r2SCAN run on Ga3AlBN5 in R3m finished: lattice constant a = 3.063 Å, lattice constant c = 37.49 Å, density = 5.184 g/cm³, mean distance to the nearest neighbour = 1.809 Å
PBEsol run on TiCdMg2 in P4/mmm finished: lattice constant a = 4.201 Å, lattice constant c = 4.354 Å, density = 4.515 g/cm³, mean distance to the nearest neighbour = 2.970 Å
HSE06 run on SnGeSi4N8 in I-4 finished: lattice constant a = 6.631 Å, lattice constant c = 6.736 Å, density = 4.662 g/cm³, mean distance to the nearest neighbour = 1.759 Å
PBEsol run on Fe7Cr6 in R-3m, -1% biaxial strain in the (0001) plane finished: lattice constant a = 4.450 Å, lattice constant c = 24.11 Å, density = 8.470 g/cm³, mean distance to the nearest neighbour = 2.289 Å, shortest distance from Fe to its first shell of neighbours = 2.190 Å, longest distance from Fe to its first shell of neighbours = 2.666 Å
PBEsol run on UWB4 in Cmmm, +3% biaxial strain in the (001) plane finished: lattice constant a = 7.533 Å, lattice constant b = 9.606 Å, lattice constant c = 3.482 Å, density = 12.26 g/cm³, mean distance to the nearest neighbour = 2.003 Å, shortest distance from U to its first shell of neighbours = 2.651 Å
PBEsol run on MnFe6 in C2/m (remark: not the ground state; doubtful) finished: lattice constant a = 10.56 Å, lattice constant b = 2.412 Å, lattice constant c = 5.927 Å, density = 9.260 g/cm³, mean distance to the nearest neighbour = 2.409 Å, β of the conventional cell = 112.1 °
HSE06+D3 run on beta-tellurium dioxide, -4.5% biaxial strain in the (001) plane finished: lattice constant a = 5.221 Å, lattice constant b = 5.339 Å, lattice constant c = 12.83 Å, density = 5.929 g/cm³, mean distance to the nearest neighbour = 1.898 Å, shortest distance from Te to its first shell of neighbours = 1.895 Å; vs expt.: TeO2 (Pbca): a = 5.464, b = 5.607, c = 12.035 Å (diffraction, on the paper's own axes); unstrained TeO2 (orthorhombic, Pbca): density 5.9 g/cm³ (298 K)
r2SCAN run on Hg3ZnSe4 in Amm2, +1% biaxial strain in the (100) plane finished: lattice constant a = 4.225 Å, lattice constant b = 8.658 Å, lattice constant c = 12.29 Å, density = 7.264 g/cm³, mean distance to the nearest neighbour = 2.581 Å, shortest distance from Hg to its first shell of neighbours = 2.654 Å
r2SCAN run on Ta5Ni in P4/mmm finished: lattice constant a = 3.259 Å, lattice constant c = 9.503 Å, density = 15.85 g/cm³, mean distance to the nearest neighbour = 2.778 Å, shortest distance from Ni to another atom = 2.725 Å
rVV10 run on C4H2N2O4 in P21/c, at 4.5 GPa finished: lattice constant a = 4.818 Å, lattice constant b = 8.414 Å, lattice constant c = 6.155 Å, density = 2.278 g/cm³, mean distance to the nearest neighbour = 1.164 Å
HSE06 run on MgGa2HfO6 in R3 finished: lattice constant a = 5.128 Å, lattice constant c = 13.79 Å, density = 6.953 g/cm³, mean distance to the nearest neighbour = 1.947 Å, shortest distance from Mg to its first shell of neighbours = 2.058 Å, longest distance from Mg to its first shell of neighbours = 2.139 Å
r2SCAN run on Zr4GaCdC2 in P-6m2 finished: lattice constant a = 3.333 Å, lattice constant c = 14.72 Å, density = 6.695 g/cm³, mean distance to the nearest neighbour = 2.498 Å
r2SCAN run on NiAuIn in Imma, -0.8% uniaxial strain along [010] finished: lattice constant a = 5.548 Å, lattice constant b = 6.592 Å, lattice constant c = 6.007 Å, density = 11.20 g/cm³, mean distance to the nearest neighbour = 2.626 Å, shortest distance from Au to its first shell of neighbours = 2.626 Å
HSE06 run on CsRbH2Cl4 in I422, at 1.5 GPa finished: lattice constant a = 7.112 Å, lattice constant c = 8.411 Å, density = 2.827 g/cm³, mean distance to the nearest neighbour = 2.012 Å, shortest distance from Cl to its first shell of neighbours = 1.543 Å, longest distance from Cl to its first shell of neighbours = 1.543 Å
r2SCAN run on orthorhombic strontium molybdate(IV), -1.6% biaxial strain in the (001) plane finished: lattice constant a = 5.525 Å, lattice constant b = 7.813 Å, lattice constant c = 5.702 Å, density = 6.248 g/cm³, mean distance to the nearest neighbour = 2.115 Å, shortest distance from Sr to its first shell of neighbours = 2.675 Å; vs expt.: unstrained SrMoO3 (perovskite, Pm-3m): density 6.12 g/cm³ (from unit-cell volume)
HSE06+D3 run on Ga8TeSe4S3 in P3m1, -2.4% biaxial strain in the (0001) plane finished: lattice constant a = 3.643 Å, lattice constant c = 32.94 Å, density = 4.814 g/cm³, mean distance to the nearest neighbour = 2.404 Å, shortest distance from Te to its first shell of neighbours = 2.558 Å, longest distance from Te to its first shell of neighbours = 2.558 Å
r2SCAN run on CrB-type scandium monosilicide in Cmcm, at 4 GPa finished: lattice constant a = 3.950 Å, lattice constant b = 9.792 Å, lattice constant c = 3.621 Å, density = 3.464 g/cm³, mean distance to the nearest neighbour = 2.572 Å, shortest distance from Sc to its first shell of neighbours = 2.740 Å; vs expt.: ScSi (Cmcm): a = 3.988, b = 9.882, c = 3.659 Å (powder, experimental cell quoted from ICSD 42946, on the paper's own axes); ScSi (Cmcm) at ambient pressure: density 3.363 g/cm³ (X-ray)
r2SCAN run on LuTaO4 in Cmc21, +1% uniaxial strain along [001] finished: lattice constant a = 3.812 Å, lattice constant b = 15.28 Å, lattice constant c = 5.414 Å, density = 8.847 g/cm³, mean distance to the nearest neighbour = 1.996 Å, shortest distance from Ta to its first shell of neighbours = 1.862 Å; vs expt.: unstrained LuTaO4 (phase not stated): density 9.75 g/cm³
r2SCAN run on Zr4MoN4 in I4/m, +0.75% biaxial strain in the (001) plane finished: lattice constant a = 7.124 Å, lattice constant c = 4.578 Å, density = 7.388 g/cm³, mean distance to the nearest neighbour = 2.239 Å, shortest distance from Zr to its first shell of neighbours = 2.236 Å, longest distance from Zr to its first shell of neighbours = 2.289 Å
PBEsol run on UNi2B2C in I4/mmm finished: lattice constant a = 3.446 Å, lattice constant c = 10.46 Å, density = 10.40 g/cm³, mean distance to the nearest neighbour = 1.843 Å, shortest distance from Ni to its first shell of neighbours = 2.048 Å, longest distance from Ni to its first shell of neighbours = 2.048 Å
rVV10 run on SiMnSe4 in C2/m, -0.5% biaxial strain in the (100) plane finished: lattice constant a = 13.25 Å, lattice constant b = 3.535 Å, lattice constant c = 6.225 Å, density = 5.136 g/cm³, mean distance to the nearest neighbour = 2.492 Å, shortest distance from Se to its first shell of neighbours = 2.491 Å
r2SCAN run on Y6Ag4AlGa in C2/m, +0.8% biaxial strain in the (010) plane finished: lattice constant a = 15.48 Å, lattice constant b = 5.081 Å, lattice constant c = 8.922 Å, density = 6.142 g/cm³, mean distance to the nearest neighbour = 3.098 Å, shortest distance from Y to its first shell of neighbours = 3.068 Å
r2SCAN run on LuNiIn2 in Cmcm finished: lattice constant a = 4.240 Å, lattice constant b = 10.25 Å, lattice constant c = 7.332 Å, density = 9.655 g/cm³, mean distance to the nearest neighbour = 2.702 Å
r2SCAN run on CaLaSe2 in P4/mmm, +1.5% biaxial strain in the (001) plane finished: lattice constant a = 4.329 Å, lattice constant c = 6.019 Å, density = 4.960 g/cm³, mean distance to the nearest neighbour = 3.010 Å, shortest distance from Ca to its first shell of neighbours = 3.010 Å, longest distance from Ca to its first shell of neighbours = 3.061 Å